DFT results

Crystal & Symmetry & System & Theory & Remark & Result & experimental value \\
\hline
Pt$_2$SeTe & R3m, No. 160 & - & r2SCAN & - & electron-phonon resistivity at 300 K 16.2 μΩ cm & - \\
HgLi$_2$Sn & Fm$\bar{3}$m, No. 225 & - & r2SCAN+rVV10 & - & crystal density 7.58 g cm⁻³; energy relative to the most stable decomposition products 16 meV/atom; crystal binding energy relative to isolated atoms 2.21 eV per atom; DOS at E$_F$ 0.30 per eV per atom & - \\
BeGeN2 & Pna21 & - & r2SCAN & - & V/N 9.2 Å³/atom & - \\
beta-AlH$_4$Li & - & - & r2SCAN & - & maximum zone-center phonon frequency without the nonanalytic correction 1789 cm^-1; position of the strongest Raman peak between 120 and 400 cm⁻¹ 173 cm^-1; Raman efficiency of the most intense line between 120 and 400 cm⁻¹ 200.1 10⁻⁹ per cm and steradian; total Raman scattering efficiency in the 120–400 cm⁻¹ range (excluding LO modes) 352.6 10⁻⁹ per cm and steradian; area of the dominant Raman band in the 120–400 cm⁻¹ window normalised to the whole-spectrum area 8 % & AlH4Li (alpha, monoclinic, P21/c): highest zone-centre phonon 1829 cm⁻¹ (powder, 300 K, Raman spectroscopy) \\
W2PSe4Cl3 & R3 & - & r2SCAN+rVV10 & - & magnetic moment per atom 0.00 μB per atom & - \\
Ga$_3$Ni$_2$Pt & Cmmm, No. 65 & - & PBE & - & crystal density 9.21 g cm⁻³; energy relative to the most stable decomposition products -3 meV/atom; crystal binding energy relative to isolated atoms 4.30 eV per atom; DOS at E$_F$ 0.39 per eV per atom & - \\
cubic KO$_3$Ta & - & - & r2SCAN & without LO-TO splitting & ω$_{max}$(Γ) 531 cm^-1 & highest zone-centre phonon 546 cm⁻¹ (single crystal, 300 K, hyper-Raman scattering) \\
LuTeI & Pmmn & - & r2SCAN & - & clamped-ion permittivity ε$_∞$ computed with the r2SCAN functional 6.00 & - \\
Br$_6$GeNa$_2$Sn & R3, No. 146 & - & r2SCAN+rVV10 & - & formation energy from the elements -1.11 eV per atom & - \\
LaOs2Si2 & I4/mmm & - & r2SCAN & - & minimum plasma frequency over all directions 3.42 eV; largest plasma energy ħω_p along any direction 5.49 eV; rms Fermi velocity 5.49 10⁵ m/s; ρ × λ 16.2 10⁻¹⁶ Ω m²; ρλ along the best axis 10.0 10⁻¹⁶ Ω m²; ρλ along the worst axis 23.4 10⁻¹⁶ Ω m² & - \\
ClErO & R$\bar{3}$m, No. 166 & temperature: 300 & r2SCAN+rVV10 & - & vdW-corrected r2SCAN phonon thermal conductivity κ$_{ph}$ in the direction of best heat conduction at room temperature 19.6 W m-1 K-1; direction-averaged phonon thermal conductivity of the isotopically pure crystal at room temperature from the Boltzmann transport equation with r2SCAN 13.77 W m-1 K-1; four-phonon scattering fraction for heat-carrying modes at room temperature from the Boltzmann transport equation with r2SCAN 4 %; phonon mean free path at which the normalized cumulative κ$_L$ reaches 0.5 (BTE with r2SCAN, T = 300 K) 44.5 nm & - \\
HLaMgSn & P$\bar{6}$m2, No. 187 & - & r2SCAN with independent particles and G0W0's gap, at long wavelengths & - & long-wavelength birefringence in the independent-particle approximation 0.035; n(0) (IPA) 4.23 & - \\
CdP$_2$SrZn & P2$_1$/m, No. 11 & - & r2SCAN & - & largest principal effective mass of holes 0.80 m₀; energy separation to the next band at the valence band maximum 0.05 eV; smallest vertical gap to the next band up among states near the conduction band edge 0.45 eV; closest approach in energy of the top valence band to the next lower band around the VBM 0.02 eV; energy of the lowest opposite-spin conduction state above the conduction band minimum 0.00 eV; energy separation between the VBM and the opposite-spin valence band edge 0.00 eV & - \\
BCNb & Cmcm, No. 63 & - & phonons alone in PBEsol, at 300 K & - & electron λ$_{mfp}$(300 K) 7.9 nm & - \\
LuNiCdIn4 & P4/mmm & - & r2SCAN & - & V/N 21.4 Å³/atom & - \\
α-MoO$_4$Zn & - & - & r2SCAN & - & magnetic moment per atom 0.00 μB per atom & - \\